First-principles data

I (I4/mmm), at 6 GPa | DFT (LDA) | average volume per atom: 29.6 A^3/atom; vs expt.: I (Cmce) at ambient pressure: volume = 41.15 Å³/atom (100 K, diffraction)
InAgS₂ (Amm2) | DFT-PBEsol | average volume per atom: 24.1 A^3/atom; vs expt.: InAgS2 (R-3m): volume = 19.76 Å³/atom (diffraction)
InTe (Fm-3m), -2.4% uniaxial strain along [111] | DFT-PBEsol | average volume per atom: 28.7 A^3/atom; vs expt.: unstrained InTe (Fm-3m): volume = 29.22 Å³/atom (diffraction)
delta′-Ti₂N, +0.75% biaxial strain parallel to (110) | DFT-r2SCAN | average volume per atom: 12.7 A^3/atom; vs expt.: unstrained Ti2N (I41/amd): volume = 12.58 Å³/atom (diffraction)
SrAuO2 (C2/m), -1.5% uniaxial strain along [010] | DFT-HSE06 | average volume per atom: 15.8 A^3/atom
BaCaAl4O8 (Pm), -2.25% biaxial strain in the (100) plane | DFT-PBEsol | average volume per atom: 10.9 A^3/atom
Bi2Te3 (R-3m) | PET-OMAD-S (machine-learned potential) | average volume per atom: 32.3 A^3/atom; vs expt.: volume = 33.95 Å³/atom (diffraction)
Co2CuSn (Fm-3m) | SevenNet-0 (machine-learned potential) | average volume per atom: 13.1 A^3/atom
Be₃Ba₃As₂PH₃ (R3), +1.6% biaxial strain parallel to (101̄0) | DFT-PBEsol | average volume per atom: 18.0 A^3/atom
Ga₃InAs₂Sb₂ (Pmm2) | PET-OMat-S (machine-learned potential) | average volume per atom: 28.3 A^3/atom
C14H18Cu2Cl4N2 (C2/m) | rVV10 | average volume per atom: 10.7 A^3/atom
MgZrTe2 (P63/mmc) | SCAN | average volume per atom: 25.1 A^3/atom